{"formula": "yttrium platinum antimonide (YPtSb)", "sg": "F-43m, no. 216", "xc": "revTPSS", "volume [Å³/atom]": 23.4, "measured": "volume 23.05 Å³/atom (diffraction)"}
{"formula": "ordered Zr0.25Ti0.75Se1.25Te0.75", "sg": "P3m1, no. 156", "xc": "DFT-LDA", "remark": "doubtful: the average over energy may be far from the value at the Fermi level itself, and can even change the other way", "near-Fermi-level density of states (DOS, window half-width ≈ 0.4 eV) [states/eV per atom]": 0.409}
{"formula": "polar orthorhombic ZrO2", "case": "uniaxial strain ∥ [001]: -1.2%", "xc": "DFT (PBEsol)", "E_strain [meV atom⁻¹]": 1.661, "uniaxial stress σ (positive in tension) [GPa]": -3.627}
{"formula": "NiWMo2", "sg": "Cmm2", "case": "-1.6% uniaxial strain along [100]", "xc": "DFT (PBEsol)", "lattice parameter a [angstrom]": 3.167, "unit cell dimension b [angstrom]": 4.250, "lattice parameter c [angstrom]": 8.434, "mass density [g/cm³]": 12.71, "mean nearest-neighbor separation [angstrom]": 2.559, "minimum first-shell coordination distance d_min of Ni [angstrom]": 2.527}
{"formula": "Si2GeO6", "sg": "C2", "xc": "DFT (PBE)", "formation energy [eV atom⁻¹]": -2.39}
{"formula": "ordered SnS0.75Se1.25", "sg": "Cm, no. 8", "xc": "PBEsol+D3(BJ)", "remark": "doubtful", "direction-averaged hole mass mh (harmonic mean) [mₑ]": 0.853}
{"formula": "MnGeSSe", "sg": "Pmn21, no. 31", "xc": "rev-vdW-DF2", "net spin moment [Bohr magnetons per atom]": 1.22}
{"formula": "titanium tantalum carbide (TiTa5C6)", "sg": "P-3m1, no. 164", "xc": "PET-OMAD-S (machine-learned potential)", "Voigt–Reuss–Hill shear modulus [GPa]": 160.6, "polycrystalline Young's modulus (Hill) [GPa]": 407.3, "elastic constant C11 [GPa]": 495.3, "elastic constant C12 [GPa]": 167.6, "elastic constant C13 [GPa]": 215.2, "elastic constant C33 [GPa]": 447.5, "measured": "TiTa5C6 (alloy, Fm-3m): Young's modulus 544 GPa"}
{"formula": "ordered Cd0.4Zn0.6S0.8Se0.2", "sg": "R3m, no. 160", "xc": "Stillinger-Weber (force field)", "volume [Å³/atom]": 22.4}
{"formula": "MoReS2Se2", "sg": "R3m", "xc": "revTPSS", "theoretical band gap [eV]": 0.00}
{"formula": "Fe2PtNi intermetallic", "sg": "I4/mmm, no. 139", "xc": "DFT (PBEsol)", "mass density [g/cm³]": 12.52, "mean nearest-neighbor separation [angstrom]": 2.568, "lattice parameter a [angstrom]": 3.632, "lattice parameter c [angstrom]": 7.350, "average Ni-site bond length (12 nearest neighbors) [angstrom]": 2.579}
{"formula": "W5Mo intermetallic", "sg": "Cmmm, no. 65", "xc": "DFT (PBEsol)", "volume [Å³/atom]": 15.7}
{"formula": "Mo4SSe7", "sg": "Pm", "xc": "PBE0@PBE", "theoretical Eg (direct) [eV]": 2.419}
{"formula": "rock-salt CdS", "case": "initially in the B1 phase", "xc": "GW (G0W0@PBE)", "theoretical band gap [eV]": 0.91, "measured": "CdS (wurtzite, P63mc): band gap 2.42 eV (at Γ)"}
{"formula": "RhPtAl2 intermetallic", "sg": "P4/mmm, no. 123", "case": "under biaxial strain of -2.25% in the (001) plane", "xc": "DFT (PBE)", "volume [Å³/atom]": 14.1}
{"formula": "TeSe2", "sg": "P43212, no. 96", "case": "under biaxial strain of +2% in the (110) plane", "xc": "DFT (PBEsol)", "theoretical Eg (direct) [eV]": 0.950}
{"formula": "TaTiGe2Si2", "sg": "F222, no. 22", "case": "using the ZrTiGe2Si2 cell parameters", "xc": "DFT (PBE)", "mean nearest-neighbor separation [angstrom]": 2.651, "average Ta-site bond length (10 nearest neighbors) [angstrom]": 2.825}
{"formula": "aluminum nitride (AlN)", "sg": "P63/mmc, no. 194", "case": "starting prototype: NiAs", "xc": "DFT (PBE)", "wavenumber of the lowest-lying optical phonon at the Brillouin zone centre (negative if imaginary) [1/cm]": 183.1, "direction-averaged optical dielectric constant": 5.325, "directionally averaged long-wavelength refractive index": 2.308, "linear birefringence (e-ray index minus o-ray index)": 0.041, "measured": "AlN (P63mc): electronic permittivity 4.6, refractive index 2.2"}
{"formula": "CuPS2", "sg": "Pnma, no. 62", "xc": "r2SCAN+rVV10", "remark": "doubtful: it includes the strain energy of another functional's geometry", "formation energy [eV atom⁻¹]": -0.22}
{"formula": "TiO2-II", "case": "under biaxial strain of +3% in the (010) plane", "xc": "DFT (PBE)", "remark": "doubtful", "wavenumber of the lowest-lying optical phonon at the Brillouin zone centre (negative if imaginary) [1/cm]": 63.85}
{"formula": "TiGeO4", "sg": "P-421m, no. 113", "xc": "DFT (r2SCAN)", "theoretical band gap [eV]": 1.97}
{"formula": "lead mercury sulfide (PbHg4S5)", "sg": "Imm2, no. 44", "case": "under biaxial strain of -1% in the (100) plane", "xc": "PBE+D3", "electron band mass [mₑ]": 0.53}
{"formula": "potassium indium telluride (KInTe2)", "sg": "I4/mcm, no. 140", "xc": "DFT (PBEsol)", "remark": "without LO-TO splitting", "highest optical phonon frequency at Γ [1/cm]": 184}
{"formula": "In3PSb2", "sg": "Imm2, no. 44", "xc": "DFT-LDA", "ΘD (elastic) [K]": 226.7}
{"formula": "MgSiO3", "sg": "Cm, no. 8", "case": "under biaxial strain of +0.75% in the (100) plane", "xc": "DFT (PBEsol)", "E_strain [meV atom⁻¹]": 0.599, "mean biaxial stress (tension positive) [GPa]": 1.292}
{"formula": "PbGeSi10", "sg": "Cm", "xc": "PET-OMat-S (machine-learned potential)", "volume [Å³/atom]": 22.0}
{"formula": "TiTaCu2 intermetallic", "sg": "Pmmm, no. 47", "xc": "DFT (PBEsol)", "near-Fermi-level density of states (DOS, window half-width ≈ 0.2 eV) [states/eV per atom]": 0.926, "average Fermi velocity [10⁵ m/s]": 4.012, "Voigt–Reuss–Hill shear modulus [GPa]": 53.05, "polycrystalline Young's modulus (Hill) [GPa]": 143.8, "Drude ħω_p (rms average over x, y and z) [eV]": 6.139, "⟨ρλ⟩ (orientational average) [10⁻¹⁶ Ω m²]": 6.611}
{"formula": "SnGe2N4", "sg": "R3m, no. 160", "xc": "PET-OMAD-S (machine-learned potential)", "volume [Å³/atom]": 11.1}
{"formula": "delafossite CuGaO2", "xc": "SCAN", "remark": "doubtful", "direction-averaged hole mass mh (harmonic mean) [mₑ]": 1.560}
{"formula": "NbSi6C7", "sg": "R3m", "xc": "DFT (PBEsol)", "mass density [g/cm³]": 3.777, "mean nearest-neighbor separation [angstrom]": 1.904, "lattice parameter a [angstrom]": 3.107, "lattice parameter c [angstrom]": 54.50, "average Nb-site bond length (4 nearest neighbors) [angstrom]": 2.064}
{"formula": "barium titanium oxide (BaTiO3)", "sg": "Amm2, no. 38", "case": "under biaxial strain of -0.5% in the (001) plane", "xc": "DFT-LDA", "theoretical band gap [eV]": 2.29, "measured": "unstrained BaTiO3 (tetragonal, P4mm): band gap 3.3 eV"}
{"formula": "Cr5P4I4", "sg": "P3m1, no. 156", "xc": "DFT (PBEsol)", "near-Fermi-level density of states (DOS, window half-width ≈ 0.4 eV) [states/eV per atom]": 0.345, "spin polarization ratio near the Fermi energy [%]": 32.59, "maximum local spin moment [μ_B]": 2.464}